Calculated properties

When Hg₃Zn₂S₅ (space group R3m, no. 160) is calculated with DFT-PBEsol, the calculated bandgap is 0.00 eV. We ran r2SCAN+D3(BJ) on BaClBr (space group Pnma) and found that its calculated minimum direct energy gap is 5.377 eV. When Cd₃PbSe₄ (space group Pm3̄m, no. 221) is calculated with DFT-r2SCAN, the density of states within about 0.4 eV of the Fermi energy is 0.124 states/eV per atom and the Γ-point frequency of the computational cell's topmost phonon branch is 143.7 cm⁻¹. When Ta4N3 (space group I4/mmm) is calculated with GAM, the calculated bandgap is 0.00 eV. When 3R-MoSe₂ (uniaxial strain ∥ [0001]: -2.4%) is calculated with r2SCAN0, the calculated bandgap is 2.00 eV. In experiments on MoSe2 (3-layer polytype, R3m), the optical gap is 1.51 eV (nanostructure, 2 layers, photoluminescence). We ran rVV10 on HfZrRu₂Sb₂ (space group P4̄m2, no. 115) (uniaxial strain ∥ [110]: +2.4%) and found that its average volume per atom is 21.9 Å3/atom. We ran BEEF-vdW on Cr₅Pb (space group Cmmm, no. 65) (remark: doubtful) and found that its density of states within about 0.2 eV of the Fermi energy is 0.807 states/eV per atom, its spin polarization near E_F is -61.59 % and its maximum site-projected spin moment is 2.209 μ_B. When Cs2TlInI4 (space group P2/m) is calculated with DFT-HSE06, the E_f is -1.21 eV/atom. When ZrNbAl4 (space group F-43m) is calculated with DFT-PBEsol, the E_f is -0.41 eV/atom. We ran RS-DDH on ZnAl₂SeTe₃ (space group P1, no. 1) (uniaxial strain ∥ [001]: -2.25%) and found that its calculated bandgap is 2.54 eV. When InS (space group Pnnm, no. 58) is calculated with DFT-r2SCAN (remark: doubtful: two programs disagree under PBEsol), the directionally averaged linear coefficient of thermal expansion (CTE) at 300 K is 7.067 ×10⁻⁶ K⁻¹. We ran LAK on AgF (space group P6₃/mmc, no. 194) (biaxially strained by -2.4% in the (0001) plane) and found that its average volume per atom is 14.8 Å3/atom. When unstrained AgF (Fm-3m) is measured, the volume is 14.89 Å³/atom (diffraction). We ran DFT-r2SCAN on MgPb₃S₂Se₂ (space group Pmm2, no. 25) and found that its lattice parameter a is 4.147 Å, its lattice parameter b is 5.948 Å, its lattice parameter c is 8.450 Å, its density is 6.915 g/cm^3 and its average nearest-neighbour interatomic distance is 2.877 Å. We ran BLYP on MgHf3C (space group Pm-3m) (on the lattice of MgTi3C) and found that its density of states within about 0.2 eV of the Fermi energy is 0.413 states/eV per atom. When In₂Al₂As₃P (space group Amm2, no. 38) is calculated with r2SCAN+D3(BJ), the E_f is -0.49 eV/atom. When Y₂ScCu₃O₆ (space group C2/m, no. 12) is calculated with GW (G₀W₀@r2SCAN), the calculated bandgap is 3.55 eV. We ran AM05+SOC on HfZr₂TiN₄ (space group Cmmm, no. 65) and found that its density of states within about 0.2 eV of the Fermi energy is 0.394 states/eV per atom. When rock-salt TiC (space group Fm3̄m, no. 225) (uniaxial strain ∥ [111]: -1%) is calculated with DFT-r2SCAN, the average volume per atom is 10.1 Å3/atom. In experiments on unstrained TiC (Fm-3m), the volume is 10.13 Å³/atom (diffraction). When YNiHgSi₂ (space group I4̄m2, no. 119) is calculated with LAK, the E_f is -0.17 eV/atom. We ran DFT (LDA) on Sc₂RuPt (space group P4/mmm, no. 123) (remark: doubtful) and found that its ⟨v_F⟩ is 4.990 10⁵ m/s. We ran BEEF-vdW on Al3B2As5 (space group Imm2) and found that its average volume per atom is 19.6 Å3/atom. We ran WC on TiRu₅Si₄ (space group P4/mmm, no. 123) and found that its average volume per atom is 12.9 Å3/atom. We ran r2SCAN+D3(BJ) on GeO₂ (space group I4̄2d, no. 122) and found that its average volume per atom is 15.6 Å3/atom. Experimentally, GeO2 (P42/mnm) has a volume of 9.21 Å³/atom (diffraction). We ran LDA (VWN) on Au₃Zn (space group I4/mmm, no. 139) and found that its density of states within about 0.2 eV of the Fermi energy is 0.314 states/eV per atom and its ⟨v_F⟩ is 11.14 10⁵ m/s.